1. NbLaBa2O6 in C2/m, (100) plane strained biaxially by -2%: PBEsol strain energy 11.64 meV atom⁻¹, average in-plane stress (σ_xx + σ_yy)/2 (tensile > 0) -5.776 GPa
2. Ga4P3As in Amm2: PBE calculated bandgap energy 1.10 eV [measured: GaP0.75As0.25 (alloy, F-43m): band gap 2.12 eV (300 K, indirect, single-crystal epitaxial film, optical measurement)]
3. ZrHfAl4C5 in R3m, (0001) plane strained biaxially by +1.5%: vdW-DF-C09 calculated bandgap energy 0.00 eV
4. nickel(II) sulfide in R-3m: MACE-MPA-0 (machine-learned potential) average volume per atom 13.3 Å³/atom [measured: NiS (R3m): volume 13.96 Å³/atom (diffraction)]
5. wurtzite indium nitride: PBEsol average volume per atom 15.3 Å³/atom [measured: volume 15.39 Å³/atom (diffraction)]
6. Sn2Si in Imma, uniaxial [010] strain of +1%, laterally clamped: SCAN density of states within about 0.2 eV of the Fermi energy 0.069 states/eV per atom
7. YTaS4 in C2/c: SevenNet-l3i5 (machine-learned potential) min. optical phonon freq. at Γ (imag. as negative) 70.10 cm-1
8. Hf2BaSrO6 in P4/mmm: PBE density ρ 7.763 g/cc, average nearest-neighbor distance 2.256 angstrom, lattice parameter along the a axis 5.898 angstrom, cell parameter along the c axis 4.168 angstrom, average distance from the Hf site to its 6 nearest neighbors 2.085 angstrom